Computed values

When F3KPd (I4/mcm) is calculated with DFT (r2SCAN), the volume per atom is 15.2 Å³/atom. We ran DFT (r2SCAN) on Cs3NiS3 (C2/m) and found that its largest atomic magnetic moment is 1.47 Bohr magnetons, its saturation magnetisation μ_0M_s is 0.00 T and its E(lowest non-FM order) − E(FM) is -72 meV per magnetic atom. We ran G0W0@r2SCAN, before the exciton on BeO3Si (Aem2) and found that its calculated G0W0 band gap without excitonic effects is 9.33 eV. We ran r2SCAN+U on CsF7VZr (Cmcm) and found that its mass density is 4.31 g/cm³ and its ΔE vs. competing phases is 28 meV per atom. In the lab, MnTiO3 (R3c) shows an ordered moment of 3.9 μB (for Mn, 2 K, neutron diffraction). We ran r2SCAN+U on MnTiO3 (manganese titanate) (R3c) and found that its largest atomic magnetic moment is 4.16 Bohr magnetons, its saturation magnetisation μ_0M_s is 0.00 T and its E(lowest non-FM order) − E(FM) is -21.7 meV per magnetic atom. We ran r2SCAN+D3 on Br3ClHg5 (Cm) and found that its volume per atom is 29.6 Å³/atom. When Li8O25Tc6 (P1) is calculated with DFT (r2SCAN), the formation energy per atom is -1.79 eV per atom. When NbRh2Zn (Fm-3m) is calculated with DFT-PBE, the volume per atom is 15.0 Å³/atom. We ran DFT (r2SCAN) on Os3V3W2 (R-3m) and found that its largest atomic magnetic moment is 0.75 Bohr magnetons, its saturation magnetisation μ_0M_s is 0.21 T, its absolute value of the spin polarization at E_F is 54 % and its E(lowest non-FM order) − E(FM) is 24 meV per magnetic atom. When NaLiCrO4 (I-4) is calculated with DFT-PBE, the mass density is 2.30 g/cm³, the ΔE vs. competing phases is 20 meV per atom and the cohesion energy is 4.76 eV per atom. When Mn2O5Se (P21/m) is calculated with r2SCAN+U+rVV10, the mass density is 4.69 g/cm³. We ran DFT-PBE on BMnTa (P-62m) and found that its mass density is 12.30 g/cm³, its cohesion energy is 6.74 eV per atom and its N(E_F) is 0.40 per eV per atom. When LiO6SbSc2 (Pmn21) is calculated with DFT (r2SCAN), the formation energy per atom is -2.86 eV per atom. When CaNi2C (P6422) is calculated with DFT (r2SCAN), the volume per atom is 12.6 Å³/atom. We ran r2SCAN+U on BaMoO6Si2 (I4/m) and found that its largest atomic magnetic moment is 1.99 Bohr magnetons, its saturation magnetisation μ_0M_s is 0.00 T and its E(lowest non-FM order) − E(FM) is -688 meV per magnetic atom. When CoMnY (Imma) is calculated with DFT (r2SCAN), the formation energy per atom is -0.08 eV per atom. We ran r2SCAN+rVV10 on BrO4PTh (P21/c) and found that its calculated band gap is 3.55 eV. When Mn2PtTi (F-43m) is calculated with DFT (r2SCAN), the mass density is 9.67 g/cm³, the cohesion energy is 4.69 eV per atom and the N(E_F) is 0.80 per eV per atom. When K2O9Pb2Si2 (Cmcm) is calculated with DD-r2SCANH with spin-orbit coupling, the calculated band gap is 4.35 eV. When As3K2SbTe2 (P-1) is calculated with r2SCAN+rVV10, the volume per atom is 32.6 Å³/atom. When MnO4Sn (Cmmm) is calculated with r2SCAN+U, the magnetic moment is 0.00 μB per atom. When FeNaO6Pd2 (P21/m) is calculated with r2SCAN+U, the formation energy per atom is -1.03 eV per atom. We ran r2SCAN+U on U2O4Br3Cl (C2/m) and found that its mass density is 3.51 g/cm³. We ran r2SCAN+U on CoFeLa2O8Sr2 (Pm) and found that its mass density is 6.18 g/cm³. We ran DFT (r2SCAN) on BaIrF6 (barium hexafluoroiridate(IV)) (R-3) (remark: the magnetic order is undecided) and found that its magnetic moment is 0.12 μB per atom. We ran DFT (r2SCAN) on BiIRu (P21/m) and found that its magnetic moment is 0.00 μB per atom. When Br8Cl3Cu4Rb4 (P4/mmm) (without spin polarization) is calculated with r2SCAN+rVV10, the volume per atom is 26.6 Å³/atom. We ran DFT-PBE on C3Ca2Li2O9 (Cm) and found that its mass density is 2.39 g/cm³, its ΔE vs. competing phases is 35 meV per atom and its cohesion energy is 5.77 eV per atom. When AgO2Rb (Cmcm) is calculated with r2SCAN+rVV10, the volume per atom is 20.2 Å³/atom. When CuTaNbSe4 (P2/m) is calculated with r2SCAN+rVV10, the formation energy per atom is -0.80 eV per atom. When NOCl (nitrosyl chloride) (Pnma) is calculated with r2SCAN+D4, the mass density is 1.96 g/cm³ and the ΔE vs. competing phases is 107 meV per atom. We ran r2SCAN+U on Fe3MgO10P2 (P21/c) and found that its formation energy per atom is -2.29 eV per atom.